Task: estimate the r²SCANh result for RbAuI3 (space group C2/m).
Answer: theoretical band-gap energy 1.41 eV
In the lab, it shows a band gap of 1.11 eV (distorted double perovskite, monoclinic, powder absorption spectroscopy).

Q: What does revPBE+D3 give for ZnAl₂O₄ spinel (space group Fd-3m, No. 227)?
A: The frequency of the highest optical mode at Γ with LO–TO splitting is 809 cm-1.

Q: What does HSEsol give for CdCl2-type NiCl2 (space group R-3m)?
A: The high-frequency dielectric constant is 3.40.

Task: estimate the PBEsol result for monoclinic Na₂In₂GeS₆ (space group Cc, No. 9).
Answer: V/N 25.3 Å³ per atom
In experiments on it, the volume is 25.07 Å³/atom (293 K, diffraction).

Q: What does rVV10 give for A15 Nb₃Ir?
A: The ΔEf is -0.42 eV atom⁻¹.

Task: estimate the r2SCAN result for cubic Co₂MnSn (space group Fm-3m, No. 225).
Answer: ΔEf -0.13 eV atom⁻¹
In experiments on it, the formation enthalpy is -62.5 kJ/mol (give or take 0.029, at 298 K, by direct synthesis calorimetry).

Task: estimate the RPBE result for Cs2NaBiCl6 (space group Fm-3m).
Answer: V/N 36.9 Å³ per atom
Measurements on it find a volume of 31.87 Å³/atom (298 K, diffraction).

Q: What does vdW-DF3-opt2 give for cubic InAs (space group F-43m, No. 216)?
A: The lattice constant a is 6.134 angstrom.
Experimentally, it has a = 6.058 Å (298 K).